{"formula": "AuAl", "sg": "Pm-3m", "xc": "PBEsol", "volume [Å³ per atom]": 16}
{"formula": "Hg2SnSiAs4", "sg": "I-4", "case": "+2% (001) biaxial strain, out-of-plane dimension fixed", "xc": "Hartree-Fock+SOC", "strain-induced change in total energy [meV atom⁻¹]": 9.435, "avg. in-plane stress (+ = tension) [GPa]": 2.722}
{"formula": "Ba2SrBr6", "sg": "P-62m", "xc": "PBEsol", "lowest Γ-point phonon frequency excluding acoustic modes (imaginary reported as negative) [1/cm]": 50.74, "average ε∞": 3.934, "long-wavelength refractive index n∞ averaged over polarisation directions": 1.984, "birefringence (ne − no)": -0.041}
{"formula": "ordered In0.75Al0.25P", "sg": "I-42m", "xc": "PBEsol", "calculated density [g/cc]": 4.282, "average nearest-neighbor distance ⟨dNN⟩ [Å]": 2.438, "lattice parameter along the a axis [Å]": 5.773, "unit-cell edge length c [Å]": 11.53, "⟨dNN⟩ (P site, 4-fold coordination) [Å]": 2.500}
{"formula": "In2AlPSb2", "sg": "Cm", "case": "external pressure of 4 GPa", "xc": "LDA", "calculated energy gap [eV]": 0.6}
{"formula": "AgCuF6", "sg": "R-3", "case": "-1.2% biaxial strain in the (11-20) plane", "xc": "r2SCAN", "maximum spin magnetic moment on a single atom [μ_B]": 1.076, "strain-induced change in total energy [meV atom⁻¹]": 1.135, "avg. in-plane stress (+ = tension) [GPa]": -1.251}
{"formula": "W4Nb7Mo", "sg": "I4/mmm", "case": "on the lattice of Ta4Nb7Mo", "xc": "LDA", "DOS near EF (about ±0.4 eV) [states/eV per atom]": 0.868}
{"formula": "LaCuAl2Ga", "sg": "I4mm", "case": "+1.5% biaxial strain in the (001) plane", "xc": "HSE06", "lowest Γ-point phonon frequency excluding acoustic modes (imaginary reported as negative) [1/cm]": 101.8}
{"formula": "Hf2SnPtSe8", "sg": "P3m1", "xc": "HSE06", "calculated minimum direct band gap [eV]": 1.679}
{"formula": "FeNi5Zn2C2", "sg": "I4/mmm", "xc": "r2SCAN", "volume [Å³ per atom]": 10}
{"formula": "Fr2Na3Cl5", "sg": "C2/m", "xc": "r2SCAN", "calculated energy gap [eV]": 5.0}
{"formula": "InGaSbAs", "sg": "P4/nmm", "xc": "LDA", "remark": "doubtful", "DOS near EF (about ±0.2 eV) [states/eV per atom]": 0.355}
{"formula": "LaFeF6", "sg": "Fm-3m", "case": "biaxial ε∥ = +1.6%, (110) plane", "xc": "r2SCAN", "maximum spin magnetic moment on a single atom [μ_B]": 4.199, "strain-induced change in total energy [meV atom⁻¹]": 3.574, "avg. in-plane stress (+ = tension) [GPa]": 1.805}
{"formula": "In2Ga5As7", "sg": "I-4m2", "xc": "PET-OMAD-S (machine-learned potential)", "volume [Å³ per atom]": 24}
{"formula": "TiVW2", "sg": "P4/mmm", "xc": "HSE06", "volume [Å³ per atom]": 15}
{"formula": "Sc2S2BrI", "sg": "Pmm2", "xc": "HSE06+D3(BJ)", "lowest Γ-point phonon frequency excluding acoustic modes (imaginary reported as negative) [1/cm]": 62.91}
{"formula": "ε-Au3In", "case": "biaxial ε∥ = +0.75%, (001) plane", "xc": "HSE06", "remark": "doubtful", "strain-induced change in total energy [meV atom⁻¹]": 1.026}
{"formula": "NbMn4Mg", "sg": "F-43m", "xc": "HSE06", "E_f [eV atom⁻¹]": 0.2}
{"formula": "Sn2Ge2Se3Te", "sg": "Pm", "case": "[010] axis strained uniaxially by +3%", "xc": "rVV10", "volume [Å³ per atom]": 29}
{"formula": "Cu10CoNi", "sg": "I4/mmm", "xc": "PBEsol", "lowest Γ-point phonon frequency excluding acoustic modes (imaginary reported as negative) [1/cm]": 94.84}
{"formula": "Co2CuAl2", "sg": "Cm", "xc": "r2SCAN", "net magnetic moment μ [μ_B/atom]": 0.6}
{"formula": "BaRh2Sn", "sg": "R-3m", "case": "[0001] axis strained uniaxially by -0.75%", "xc": "LDA", "DOS near EF (about ±0.2 eV) [states/eV per atom]": 0.719, "⟨vF⟩ [10⁵ m/s]": 4.279}
{"formula": "Pd2B", "sg": "I4/mcm", "xc": "HSE06", "volume [Å³ per atom]": 12, "lab value": "Pd2B (Pnnm): volume = 12.47 Å³/atom (diffraction)"}
{"formula": "tin monoselenide", "sg": "P3m1", "case": "biaxial ε∥ = +1.2%, (0001) plane", "xc": "r2SCAN+rVV10", "lattice parameter along the a axis [Å]": 3.968, "unit-cell edge length c [Å]": 4.517, "calculated density [g/cc]": 5.330, "average nearest-neighbor distance ⟨dNN⟩ [Å]": 2.756, "minimum first-shell distance around Sn [Å]": 2.756, "longest Sn bond length in the first coordination shell [Å]": 2.756, "lab value": "unstrained SnSe (Pnma): density = 6.13 g/cm³"}